First-principles data

[PBEsol] IrCo4Al2 in R3m, on the lattice of IrCo4Ni2: calculated band gap = 0.00 eV
[HSE06] Hf2Ti2IrCu in P4/mmm, -1.2% biaxial strain in the (001) plane: calculated band gap = 0.00 eV
[PBEsol] NaAgO2 in Pmmm (remark: without LO-TO splitting): highest zone-center phonon frequency = 567 cm-1
[MACE-MPA-0 (machine-learned potential)] Ag3BiO4 in P-43m: lowest optical phonon at the zone centre (negative if imaginary) = 29.35 cm⁻¹
[SevenNet-0+D3(BJ) (machine-learned potential)] Zn3STe2 in P3m1, +1% uniaxial strain along [1-100]: energy relative to the unstrained cell = 0.267 meV/atom, uniaxial stress, positive in tension = 0.338 GPa
[HSE06] Mg3SnSi2O8 in C2/m, +2% biaxial strain in the (100) plane: longest distance from O to its first shell of neighbours = 1.665 Å, strain normal to the (100) plane = -2.571 %
[GAM] PdRu6Sn4 in P3m1: net magnetic moment = 0.27 μB/atom
[r²SCAN] Y4RuNi3 in I4/mmm, +1.5% biaxial strain in the (001) plane, other dimensions held: mean distance to the nearest neighbour = 2.942 Å, shortest distance from Ni to its first shell of neighbours = 2.934 Å, longest distance from Ni to its first shell of neighbours = 2.970 Å
[rVV10] CClN in I4mm (remark: doubtful): hole mass (harmonic mean over directions) = 1.580 m_e
[HSE06] Mn2O3 in Ia-3 (remark: doubtful: the run may have ended in a false, metastable or unconverged electronic or spin state): calculated band gap = 0.00 eV; vs measured: Mn2O3 (Ia-3): band gap = 1.4 eV (film, optical absorptance)
[r²SCAN] vanadium digermanide (VGe2) in P6222, -1% biaxial strain in the (0001) plane: volume = 14.2 Å³/atom
[r²SCAN+D3(BJ)] stibnite (antimony trisulfide), +2.25% shear strain between [001] and [010]: mean electron effective mass = 0.42 m_e
[r²SCAN] CaTiBr5 in C2/c: formation energy = -1.85 eV/atom
[PBEsol+DMFT] Na3Mn2BiO6 in C2/m, at 10 GPa: largest lasting moment of a d shell in the paramagnet = 3.888 μB, largest instantaneous moment of a d shell = 3.961 μB
[PBEsol] InScZnO4 in R3m, +2% biaxial strain in the (0001) plane: calculated smallest direct gap = 1.766 eV
[r²SCAN] SrLaCu2Ge12 in I4/mmm, +1% biaxial strain in the (100) plane, other dimensions held: mean distance to the nearest neighbour = 2.608 Å, shortest distance from Cu to its first shell of neighbours = 2.592 Å, longest distance from Cu to its first shell of neighbours = 2.970 Å
[r²SCAN] Ag4NiIn3 in P2/m, +2% biaxial strain in the (100) plane: lattice constant a = 4.624 Å, lattice constant b = 3.453 Å, lattice constant c = 9.588 Å, density = 9.184 g/cm³, mean distance to the nearest neighbour = 2.777 Å, shortest distance from Ag to its first shell of neighbours = 2.869 Å
[DD-RSH-CAM] ordered In0.5Ga0.5Al2NP2 in Cm: calculated smallest direct gap = 1.673 eV
[TPSS] Rb4RuO4 in C2/m: calculated band gap = 0.43 eV
[PET-OMAD-S (machine-learned potential)] MgCd5S3Te3 in P3m1: bulk modulus = 47 GPa
[PBEsol] Ba2TiSnS6 in P4mm, -2.4% biaxial strain in the (001) plane: density of states within about 0.2 eV of the Fermi level = 0.262 states/eV per atom
[HSE06] Nb3RuMo4 in P4/mmm: elastic constant C33 = 408.6 GPa, elastic constant C44 = 63.55 GPa, Poisson's ratio (Hill average) = 0.358, longitudinal speed of sound in a polycrystal = 6.000 km/s, transverse speed of sound in a polycrystal = 2.823 km/s, elastic Debye temperature = 375.4 K
[rev-vdW-DF2] SrAlGe in P-6m2 (remark: without LO-TO splitting): highest zone-center phonon frequency = 344 cm-1
[optPBE-vdW] MnCoSb3 in Cmmm, on the lattice of MnCoBi3: net magnetic moment = 0.68 μB/atom